B3PW91 gives LaTeF (P-6m2) a computed smallest direct gap of 1.842 eV.

DFT-r2SCAN gives L12 NbRh<sub>3</sub> (-3% isotropic strain within the (111) plane) a volume of 14 Å³/atom. Experimentally, unstrained NbRh3 (Pm-3m) has a volume of 14.34 Å³/atom (diffraction).

DFT (LDA) gives MnFe (Pmmn) a density of states within about 0.4 eV of the Fermi level of 1.178 states/eV per atom.

DFT-r2SCAN gives CsSbO<sub>2</sub> (C2/c) an elastic Debye temperature of 185.1 K.

MS2 predicts that VNb3 (P4/mmm) has a computed band gap of 0.0 eV.

DFT-r2SCAN gives TaW<sub>2</sub>MoAs<sub>4</sub> (Pmm2) (in the unit cell of TaW<sub>2</sub>MoP<sub>4</sub>) a phonon-limited resistivity at 300 K of 17 μΩ cm.

DFT-PBEsol gives TaNb3PN3 (Cm) a formation energy of -1.1 eV/atom.

TASK gives Sn3S5Se (P31m) a computed band gap of 2.1 eV.

PET-OMAD-S (machine-learned potential) gives Nb<sub>4</sub>Mo (I4/m) (+0.5% isotropic strain within the (001) plane) an energy relative to the unstrained cell of 0.666 meV/atom and a mean in-plane stress, positive in tension of 1.246 GPa.

HISS gives MoCu<sub>6</sub>Al (P4/mmm) (in the unit cell of MoNi<sub>6</sub>Al) a computed band gap of 0.0 eV.

DFT-r2SCAN predicts that Ca<sub>2</sub>Zn<sub>3</sub>S<sub>4</sub>Te (R3m) has a computed smallest direct gap of 0.733 eV.

RS-DDH gives Sr<sub>2</sub>Sb<sub>2</sub>O<sub>7</sub> (Imma) (-1.6% isotropic strain within the (001) plane) a computed smallest direct gap of 4.899 eV.

DFT (LDA) gives PdSnF<sub>6</sub> (R-3m) a formation energy of -1.9 eV/atom.

DFT-HSE06 predicts that CuAlSe<sub>2</sub> (P4<sub>2</sub>/m) (+1.5% isotropic strain within the (001) plane) has a lattice constant a of 6.194 Å, a lattice constant c of 6.173 Å, a density of 3.484 g/cm³, a mean distance to the nearest neighbour of 2.324 Å, a shortest distance from Se to its first shell of neighbours of 2.293 Å and a longest distance from Se to its first shell of neighbours of 2.415 Å. In the lab, unstrained CuAlSe2 (chalcopyrite, I-42d) shows a density of 4.7 g/cm³.

DFT-PBEsol predicts that ScAgSe<sub>2</sub> (R3m) has a lowest optical phonon at the zone centre (negative if imaginary) of 56.09 cm⁻¹, a mean electronic relative permittivity of 10.49 and a long-wavelength refractive index (mean over directions) of 3.239.

DFT-HSE06 gives Cu<sub>2</sub>ZnSnS<sub>2</sub>Te<sub>2</sub> (Fmm2) a formation energy of -0.4 eV/atom.

DFT-PBEsol predicts that zircon-type YVO<sub>4</sub> has a bulk modulus of 138 GPa. Measurements on it find a bulk modulus of 138 GPa.

r2SCAN+SOC gives InVO<sub>4</sub>-V a computed band gap of 2.0 eV.

DFT-HSE06 predicts that RuCoNiAl<sub>3</sub> (P4mm) (+1% isotropic strain within the (001) plane) has a computed band gap of 0.0 eV.

DFT-PBEsol predicts that CsAgC<sub>2</sub> (P4/mmm) has a volume of 29 Å³/atom.

DFT (LDA) predicts that SrCaHgF<sub>6</sub> (Imm2) has a mean electron effective mass of 0.63 m_e.

CHGNet 0.3.0+D3(BJ) (machine-learned potential) predicts that Rb<sub>2</sub>BiSbO<sub>4</sub> (C2) (ε_[100] = +3%, uniaxial) has a volume of 21 Å³/atom.

r2SCAN+SOC gives Cu2TlAlSe3S (P1) a formation energy of -0.5 eV/atom.

DFT-PBEsol predicts that HfZrB4 (Pmmm) has a phonon-limited resistivity at 300 K of 5 μΩ cm.